Computed values

With MACE-MPA-0 (machine-learned potential), we obtain for NiAs-type nickel bismuthide a cell volume per atom of 19.9 Å^3/atom. Calculations on orthorhombic Pt2Fe3 [Immm] with MACE-MPA-0 (machine-learned potential) yield a cell volume per atom of 13.7 Å^3/atom. Measurements on PdTe (P63/mmc) find a volume of 21.17 Å³/atom (diffraction). Calculations on tetragonal palladium monotelluride (PdTe) [P4_2/m] with PET-OMat-S (machine-learned potential) yield a cell volume per atom of 24.9 Å^3/atom. Calculations on orthorhombic ordered CuCl0.5Br0.5 [Amm2] with PET-OMAD-S (machine-learned potential) yield a cell volume per atom of 17.1 Å^3/atom. With SevenNet-l3i5+D3(BJ) (machine-learned potential), we obtain for LiCu2SbI6 [P4/m] a cell volume per atom of 34.9 Å^3/atom. Experiment gives Cs2SrV4O12 (P4/mmm) a volume of 18.41 Å³/atom (diffraction). Calculations on tetragonal Cs2SrV4O12 [P4/mmm] with PBE+U yield a cell volume per atom of 19.3 Å^3/atom. With LDA, we obtain for trigonal AlBP2 [P-3m1] a cell volume per atom of 14.4 Å^3/atom. With PET-OMat-S (machine-learned potential), we obtain for orthorhombic Ga6P5As [C222] a cell volume per atom of 21.3 Å^3/atom. With PBE, we obtain for MgZnO2 [R-3m] (-1% biaxial strain in the (0001) plane) a cell volume per atom of 9.7 Å^3/atom. Calculations on trigonal In6As5N [P31m] (+1.2% (0001) biaxial strain) with r2SCAN yield a cell volume per atom of 26.3 Å^3/atom. When GeS (Pnma) is measured, the volume is 20.48 Å³/atom (diffraction). With LDA, we obtain for orthorhombic germanium monosulfide (remark: doubtful: it relaxed to a cell whose proportions differ from the given one's by over 8%) a cell volume per atom of 19.0 Å^3/atom. Calculations on Fe2CoNi [I-4m2] with PET-OMat-S (machine-learned potential) yield a cell volume per atom of 11.3 Å^3/atom. When Cu2NiSn (Fm-3m) is measured, the volume is 13.26 Å³/atom (diffraction). With PET-MAD-S 1.6 (machine-learned potential), we obtain for Cu2NiSn [Pmmn] a cell volume per atom of 13.4 Å^3/atom. Calculations on monoclinic HfSiP2I2 [Pm] (at 0.5 GPa) with rev-vdW-DF2 yield a cell volume per atom of 27.2 Å^3/atom. Calculations on cubic MgAl2 [Fd-3m] with MACE-MPA-0 (machine-learned potential) yield a cell volume per atom of 18.8 Å^3/atom. Calculations on orthorhombic ordered Ba0.5Sr0.5PbO3 [Imm2] with PET-MAD-S 1.6 (machine-learned potential) yield a cell volume per atom of 15.4 Å^3/atom. Calculations on rhombohedral ordered LiTa0.5Nb0.5O3 [R3] (40% unlike-species pairs, R3 ordering) with LDA yield a cell volume per atom of 10.7 Å^3/atom. With PBEsol, we obtain for orthorhombic ZnSiPSb [I2_12_12_1] a cell volume per atom of 22.6 Å^3/atom. Calculations on trigonal ordered MoS1.5Te0.5 [P3m1] (-0.5% [11-20] uniaxial strain) with rVV10 yield a cell volume per atom of 20.2 Å^3/atom. Calculations on tetragonal ordered SnSe0.5Te0.5 [P4/mmm] (+2.25% (100) biaxial strain) with r2SCAN yield a cell volume per atom of 30.8 Å^3/atom. With PBEsol, we obtain for rhombohedral Co3NiSi4 [R3] a cell volume per atom of 10.7 Å^3/atom. Calculations on trigonal ordered ZnSe0.5Te0.5 [P3m1] (+3% (0001) biaxial strain) with PBE+U yield a cell volume per atom of 27.4 Å^3/atom. In experiments on unstrained Fe (Im-3m), the volume is 11.78 Å³/atom (298 K, diffraction). Calculations on bcc iron (+2% (001) biaxial strain) with PBEsol yield a cell volume per atom of 11.2 Å^3/atom. Calculations on ScCo6As4 [P-6m2] with PBE yield a cell volume per atom of 13.0 Å^3/atom. In the lab, unstrained Cu2Sb (P4/nmm) shows a volume of 16.28 Å³/atom (diffraction). With r2SCAN, we obtain for cuprostibite (dicopper antimonide) (-1.5% (001) biaxial strain) a cell volume per atom of 15.9 Å^3/atom. With PET-OMAD-S+D3(BJ) (machine-learned potential), we obtain for In5Al3N4P4 [P3m1] a cell volume per atom of 17.8 Å^3/atom. With PBEsol, we obtain for rhombohedral GST124 (GeSb2Te4) [R-3m] (+2.4% (0001) biaxial strain) a cell volume per atom of 29.2 Å^3/atom. Experiment gives CrN (Fm-3m) a volume of 8.92 Å³/atom (diffraction). Calculations on hexagonal chromium mononitride (CrN) [P-6m2] with rev-vdW-DF2 yield a cell volume per atom of 8.0 Å^3/atom. With PBE, we obtain for monoclinic HfSi3O8 [C2] (-0.8% [001] uniaxial strain) a cell volume per atom of 18.2 Å^3/atom. Calculations on trigonal YTiZr2 [P3m1] (-0.5% (0001) biaxial strain) with PBE yield a cell volume per atom of 23.6 Å^3/atom. Calculations on La3TlC [Pm-3m] with PET-MAD-S 1.6 (machine-learned potential) yield a cell volume per atom of 28.2 Å^3/atom. Calculations on trigonal TaWN2 [P3m1] (+0.8% (0001) biaxial strain) with PET-OMAD-S (machine-learned potential) yield a cell volume per atom of 12.3 Å^3/atom.